DFT results

PBEsol gives orthorhombic Cu3TlS6 (space group Cmmm) (remark: doubtful) an a of 9.421 angstrom and a lattice constant b of 10.27 angstrom.

r2SCAN gives tetragonal Pd4Co5 (space group I4/mmm) (spins ferromagnetic) a density of states N(E) averaged over approximately EF ± 0.2 eV of 0.793 states/eV per atom, a spin polarization ratio near the Fermi energy of -66.39 % and a maximum site-projected spin moment of 2.091 μB.

HSE06 predicts that tetragonal Ni8Zn (space group I4/mmm) (+2% uniaxial strain along [110], other dimensions held) has a net spin moment of 0.61 μB per atom.

PBEsol gives orthorhombic NaFeF3 (space group Cmcm) (-1% uniaxial strain along [010]) a calculated bandgap of 0.00 eV.

r2SCAN predicts that monoclinic ScMgAg2Au3 (space group C2) has a calculated bandgap of 0.00 eV.

EAM (force field) predicts that orthorhombic Co6PdNi5 (space group Immm) has a min. optical phonon freq. at Γ (imag. as negative) of 105.8 cm^-1.

PBEsol predicts that orthorhombic Ru3Ni2GeSi4 (space group Amm2) has a density of states N(E) averaged over approximately EF ± 0.2 eV of 0.255 states/eV per atom.

HSE06 predicts that hexagonal ScB2N3 (space group P6_3/m) (on the lattice of AlB2N3) has a calculated minimum direct band gap of 3.312 eV and a hole effective mass (harmonic mean over directions) of 1.582 m0.

r2SCAN+D3(BJ) predicts that orthorhombic GeH3Cl (space group Cmc2_1) has a calculated minimum direct band gap of 5.314 eV.

PBEsol gives tetragonal perovskite KMnF3 (space group I4/mcm) (-1.5% uniaxial strain along [001]) (remark: not the ground state) a calculated bandgap of 1.11 eV.

vdW-DF gives Ti12FeCo3 (space group C2/m) (-3% biaxial strain in the (001) plane) a density of states N(E) averaged over approximately EF ± 0.4 eV of 1.206 states/eV per atom.

rev-vdW-DF2 gives orthorhombic SO2 (space group Aea2) an electron band mass of 2.51 m0.

r2SCAN gives tetragonal CdHfF6 (space group P4/mmm) (P4/mmm order with 67% unlike pairs) a strong-absorption onset (α = 10 μm⁻¹) of 7.077 eV, an optical reflectivity at a wavelength of 589 nm of 2.904 %, a 589 nm refractive index of 1.411, an extinction coefficient at 589 nm of 0.000, a 193 nm refractive index of 1.616 and an extinction coefficient at 193 nm of 0.012.

r2SCAN predicts that triclinic HfTiZr2O2 (space group P1) (at 6 GPa) has an a of 5.949 angstrom, a lattice constant b of 5.951 angstrom, a unit-cell edge length c of 6.298 angstrom, a calculated density of 8.437 g cm⁻³, an avg. NN distance rNN of 2.215 angstrom and a minimum distance from Zr to its nearest neighbors of 2.234 angstrom.

PBEsol gives rhombohedral Ca4P2BrI (space group R-3m) a bulk elastic modulus of 37 GPa.

PBEsol gives orthorhombic MnRh (space group Pmma) (remark: not the ground state; doubtful) a V/N of 11.9 Å³/atom. As measured, MnRh (Pm-3m) has a volume of 14.10 Å³/atom (diffraction).